DFT results

Formula & Space group & System & Method & Mean atomic volume [Å3/atom] & experimental value \\
\hline
WMoSi3C5 & R3m, No. 160 & - & DFT (PBEsol) & 11 & - \\
Mn2Fe3Zn4 & P-3m1, No. 164 & under 12 GPa & PET-OMat-S (machine-learned potential) & 11 & - \\
CoNiSi & P63/mmc, No. 194 & - & DFT (PBEsol) & 10 & - \\
Hf2O & P-3m1, No. 164 & - & mBEEF & 15 & - \\
Gd2CoAl4Ge2 & I4/mmm, No. 139 & - & DFT (PBEsol) & 18 & - \\
Ti2GaC & R3m, No. 160 & - & SOGGA11 & 14 & - \\
wurtzite magnesium telluride & - & -3% strain applied along the [11-20] axis & PET-OMat-S+D3(BJ) (machine-learned potential) & 33 & unstrained MgTe (P63mc): volume 32.42 Å³/atom (diffraction) \\
Y2PdAg & Fm-3m, No. 225 & - & DFT (r2SCAN) & 23 & - \\